{"formula": "Cr2HfCN2", "sg": "P3m1", "xc": "MACE-MPA-0 (machine-learned potential)", "volume [Å³/atom]": 9}
{"formula": "PTeAsSe2", "case": "two-dimensional structure, uniaxial strain of +6% in the sheet plane, transverse to the shortest primitive vector, no Poisson relaxation", "xc": "GGA-PBE", "energy relative to the unstrained cell [meV/atom]": 5.089, "uniaxial stress, positive in tension [N/m]": 0.581}
{"formula": "VNiSi", "sg": "F-43m", "xc": "GGA-PBEsol", "density of states within about 0.2 eV of the Fermi level [states/eV per atom]": 1.327, "spin polarisation near the Fermi level [%]": 78.62, "largest spin moment on one atom [μB]": 0.727}
{"formula": "GeSi4C5", "sg": "R3m", "xc": "GGA-PBEsol", "calculated band gap [eV]": 1.5}
{"formula": "Li2NiW2O8", "sg": "P-1", "expt.": "a = 4.904, b = 5.597, c = 5.836 Å (triclinic, 300 K, powder XRD refinement, on the paper's own axes)", "xc": "GGA-PBEsol", "lattice constant a [Å]": 4.884, "lattice constant b [Å]": 5.546, "lattice constant c [Å]": 5.796, "density [g/cm³]": 7.158, "mean distance to the nearest neighbour [Å]": 1.876, "shortest distance from Ni to its first shell of neighbours [Å]": 1.995}
{"formula": "TiSiC2", "sg": "P3m1", "case": "under biaxial strain of -2% in the (0001) plane", "xc": "GGA-PBE", "volume [Å³/atom]": 12}
{"formula": "W2Mo", "sg": "P-3m1", "case": "under biaxial strain of +1.5% in the (0001) plane", "xc": "SCAN", "density of states within about 0.2 eV of the Fermi level [states/eV per atom]": 0.457, "mean Fermi velocity [10⁵ m/s]": 8.238}
{"formula": "Ge4TeSe3", "sg": "R3m", "xc": "MS2", "calculated band gap [eV]": 0.2}
{"formula": "antifluorite Li2O", "case": "under biaxial strain of -1.6% in the (111) plane", "xc": "GGA-PBE", "energy relative to the unstrained cell [meV/atom]": 2.393, "mean in-plane stress, positive in tension [GPa]": -2.979}
{"formula": "KNaPt4Se3S3", "sg": "Cm", "case": "under biaxial strain of +0.8% in the (001) plane", "xc": "HSE06@PBE", "calculated smallest direct gap [eV]": 1.689}
{"formula": "Co", "sg": "Fm-3m", "case": "+0.75% uniaxial strain along [111]", "expt.": "Co (cubic close-packed (fcc), nanocrystalline, Fm-3m): ordered moment = 1.8 μB (film, 21.6 nm, for Co, 300 K, SQUID magnetometry)", "xc": "GGA-PBE", "density of states within about 0.2 eV of the Fermi level [states/eV per atom]": 1.194, "mean Fermi velocity [10⁵ m/s]": 3.666, "spin polarisation near the Fermi level [%]": -74.63, "largest spin moment on one atom [μB]": 1.681, "energy relative to the unstrained cell [meV/atom]": 0.587, "uniaxial stress, positive in tension [GPa]": 2.532}
{"formula": "In3AlSb4", "sg": "P3m1", "xc": "GGA-PBE", "volume [Å³/atom]": 35}
{"formula": "InAuS3", "sg": "C2/c", "case": "-1.2% biaxial strain in the (100) plane", "xc": "GGA-PBE", "hole mass (harmonic mean over directions) [m_e]": 2.322, "energy relative to the unstrained cell [meV/atom]": 1.100, "mean in-plane stress, positive in tension [GPa]": -0.647}
{"formula": "V2Ta3C5", "sg": "C2/m", "xc": "r²SCAN", "density [g/cm³]": 11.25, "mean distance to the nearest neighbour [Å]": 2.135, "lattice constant a [Å]": 9.736, "lattice constant b [Å]": 4.372, "lattice constant c [Å]": 6.886, "β of the conventional cell [°]": 134.8}
{"formula": "NbWMo", "sg": "P3m1", "xc": "GGA-PBE", "density of states within about 0.2 eV of the Fermi level [states/eV per atom]": 0.478, "mean Fermi velocity [10⁵ m/s]": 8.209}
{"formula": "2H-WSe2", "expt.": "highest zone-centre phonon = 310 cm⁻¹ (resonant Raman scattering)", "xc": "vdW-DF-C09", "remark": "without LO-TO splitting", "top optical phonon [cm-1]": 300}
{"formula": "Cu3Au-type MnPt3", "expt.": "saturation moment per atom = 1.01 μB (Cu3Au type, 0 K, ordered state)", "xc": "r²SCAN", "net moment [μB/atom]": 1.1}
{"formula": "GdPd", "sg": "Cmcm", "expt.": "volume = 22.41 Å³/atom (diffraction)", "xc": "PET-OMat-S (machine-learned potential)", "volume [Å³/atom]": 23}
{"formula": "InGaAl2O6", "sg": "R3", "case": "+2% biaxial strain in the (0001) plane", "xc": "GGA-PBE", "mean electron mass [m_e]": 0.26}
{"formula": "alpha-MgCl2", "sg": "R-3m", "case": "under biaxial strain of +1.2% in the (0001) plane", "xc": "MACE-MPA-0+D3(BJ) (machine-learned potential)", "remark": "without LO-TO splitting", "top optical phonon [cm-1]": 316}
{"formula": "Sn5Si3", "sg": "P-43m", "xc": "GGA-PBE", "bulk modulus [GPa]": 49}
{"formula": "GeBiSbTe4", "sg": "C2/m", "case": "under biaxial strain of +1% in the (001) plane", "xc": "PET-OMat-S (machine-learned potential)", "volume [Å³/atom]": 32}
{"formula": "HfTaS2Se2", "sg": "Pm", "case": "under biaxial strain of +1.5% in the (100) plane", "xc": "PBE+D3(BJ)", "longest distance from Se to its first shell of neighbours [Å]": 2.674, "strain normal to the (100) plane [%]": -0.567}
{"formula": "Al2PAs", "sg": "R3m", "case": "under biaxial strain of +0.5% in the (0001) plane", "xc": "SevenNet-l3i5 (machine-learned potential)", "volume [Å³/atom]": 22}
{"formula": "I2O5", "sg": "P21/c", "case": "under biaxial strain of -1.5% in the (010) plane", "xc": "HSE06@PBE", "calculated band gap [eV]": 4.0}
{"formula": "MnS2", "sg": "Pnma", "xc": "LAK", "net moment [μB/atom]": 0.0}
{"formula": "Si3Ge2Sn", "sg": "Imm2", "case": "under biaxial strain of -1.2% in the (001) plane", "xc": "r²SCAN", "longest distance from Sn to its first shell of neighbours [Å]": 2.582, "strain normal to the (001) plane [%]": 0.899}
{"formula": "SrFeCO2", "sg": "P4/mmm", "case": "-4.5% uniaxial deformation along [001], cell otherwise fixed", "xc": "PW91+U", "density of states within about 0.2 eV of the Fermi level [states/eV per atom]": 0.213, "spin polarisation near the Fermi level [%]": 23.73, "largest spin moment on one atom [μB]": 2.923, "energy relative to the unstrained cell [meV/atom]": 19.96, "uniaxial stress, positive in tension [GPa]": -12.18}
{"formula": "NbHfSTe3", "sg": "P3m1", "xc": "r2SCAN+rVV10", "volume [Å³/atom]": 27}
{"formula": "alpha-CaAlF5", "sg": "C2/c", "case": "[001], [010] shear strain component = +3%", "xc": "PBE+D3(BJ)", "energy relative to the unstrained cell [meV/atom]": 2.128, "shear stress [GPa]": 1.691}
{"formula": "L12 Pt3Sn", "sg": "Pm-3m", "xc": "GGA-PBE", "elastic Debye temperature [K]": 243.0}
{"formula": "HfZrSe4", "sg": "P-4m2", "xc": "GGA-PBEsol", "energy of formation [eV/atom]": -1.1}